InKS2 [P3m1] | MGGAC | calculated band gap: 2.79 eV
Cd5MgS4Se2 [Cm] | hybrid DFT (HSE06) | calculated band gap: 2.18 eV
Sn (tin) [P21/m] | hybrid DFT (HSE06) | calculated band gap: 0.00 eV [lab value: Sn (Fd-3m): band gap 0 eV (at an unstated temperature)]
delafossite CuYO2 [R-3m], -1% uniaxial strain along [11-20] | DFT (r2SCAN) | calculated band gap: 2.89 eV [lab value: unstrained CuYO2 (phase not stated): optical gap 3.5 eV]
YIn2Sc4N7 [R3m] | HISS | calculated band gap: 2.31 eV
chalcopyrite cadmium germanium arsenide, -3% uniaxial strain along [110] | B1WC | calculated band gap: 0.55 eV [lab value: unstrained CdGeAs2 (I-42d): band gap 0.57 eV]
W2Ti [Cmme] | HSE03+SOC | calculated band gap: 0.00 eV
AlGa2InSb4 [I-4] | GW (G₀W₀@PBEsol) | calculated band gap: 0.84 eV